First-principles data

ScCu$_{2}$InO$_{4}$ (space group P$\bar{3}$m1) by DFT-PBEsol → CBM effective mass 0.49 m_e
LiCl (space group P63mc) by PET-OMat-S (machine-learned potential) → Hill-averaged shear modulus G$_{H}$ 9.06 GPa, isotropic Young's modulus in the Voigt–Reuss–Hill (VRH) scheme 24.20 GPa, second-order elastic constant C$_{11}$ 36.57 GPa, second-order elastic constant C$_{12}$ 19.55 GPa, second-order elastic constant C$_{13}$ 17.61 GPa, second-order elastic constant C$_{33}$ 37.74 GPa; vs observed: LiCl (Fm-3m): shear modulus 19.3 GPa; LiCl (NaCl structure, Fm-3m): Young's modulus 47.97 GPa (polycrystal, 298 K, Voigt-Reuss-Hill average of single-crystal constants, from single-crystal elastic constants)
SnPtS$_{4}$ (space group P$\bar{3}$m1) by optB88-vdW → CBM effective mass 0.42 m_e
zinc-blende BAs by DFT-PBE → average high-frequency dielectric constant 9.860, mean long-wavelength refractive index 3.140, optical anisotropy Δn (n$_{e}$ − n$_{o}$) 0.000; vs observed: refractive index 3.04 (at 908 nm, Fabry-Perot interference)
Gd$_{2}$Ti$_{2}$O$_{5}$S$_{2}$ (space group I4/mmm) by PBE+U → mean atomic volume 15.4 Å³ per atom
α-MnTe (space group P63/mmc), -1% uniaxial strain along [1-100] by MACE-MPA-0 (machine-learned potential) → mean atomic volume 23.9 Å³ per atom; vs observed: unstrained MnTe (P63/mmc): volume 25.08 Å³/atom (diffraction)
TiHfCN (space group P4/mmm) by PET-OMAD-S (machine-learned potential) → lowest optical-branch frequency at the BZ center (negative for an imaginary mode) 219.8 cm-1
MnBi$_{2}$Se$_{2}$Te$_{2}$, nanosheet by DFT (LDA) → CBM effective mass 0.86 m_e